Simulation summary

## CuMnO2 (P-1)
PBEsol+U results
calculated electronic band gap: 1.04 eV

## C12H10Cl2HgN2O4 (P-1)
vdW-DF-cx results
electron band mass: 5.46 m_0

## gold germanide Au3Ge (Pm-3m)
r2SCAN results
lowest optical phonon frequency at Γ (imaginary shown as negative): 36.00 cm^-1

## Sr-Pt-Au-Ga compound Sr2Pt3AuGa4 (P-4m2), under biaxial strain of +2% in the (001) plane
mBEEF results
D(E) averaged from about 0.2 eV below to about 0.2 eV above EF: 0.439 states/eV per atom

## cadmium manganese silicide CdMnSi (P4/nmm)
SevenNet-0 (machine-learned potential) results
remark: not the ground state; doubtful: it relaxed to a cell whose proportions differ from the given one's by over 8%
V/N: 16.8 Å3/atom

## CN3Ti2Zr2 (R3m), +2.4% uniaxial deformation along [0001]
revTPSS results
D(E) averaged from about 0.2 eV below to about 0.2 eV above EF: 0.346 states/eV per atom

## α-PbO2-type GeO2, under biaxial strain of -1% in the (010) plane
MS-B86bl results
V/N: 9.2 Å3/atom
experimental value: unstrained GeO2 (P42/mnm): volume 9.26 Å³/atom (diffraction)

## C18H12N2S2 (P-1), at a pressure of 4 GPa
r²SCAN+D3(BJ) results
remark: doubtful: the cell's symmetry or starting geometry may have kept it from a lower structure
relative change in volume ΔV/V0: -15.90 %

## La-Pd-Pb compound LaPdPb2 (Cmcm)
HSE12+SOC results
remark: doubtful: the k-mesh, or the interpolation on it, may be too coarse
D(E) averaged from about 0.2 eV below to about 0.2 eV above EF: 0.341 states/eV per atom

## SrRuO3 (I4/mcm)
LDA+SOC results
D(E) averaged from about 0.2 eV below to about 0.2 eV above EF: 0.721 states/eV per atom
maximum spin magnetic moment on a single atom: 0.851 Bohr magnetons
maximum absolute local orbital moment: 0.012 Bohr magnetons
experimental value: SrRuO3 (perovskite, Pnma): ordered moment 1.4 μB (for Ru, neutron diffraction)

## trirutile O6Ta2V, under biaxial strain of +3% in the (001) plane
LDA results
remark: not the ground state
maximum spin magnetic moment on a single atom: 2.358 Bohr magnetons

## PdTeO3 (P21/m)
N12 results
electron band mass: 0.71 m_0